Calculated properties

Compound; Space group; Theory; Volume [Å³/atom]; observed
FeB-type zirconium monosilicide; -; PET-MAD-S 1.6 (machine-learned potential); 17.7; volume 17.41 Å³/atom (diffraction)
GeSi₅C₆; P3m1, trigonal; GFN1-xTB (tight binding); 11.4; -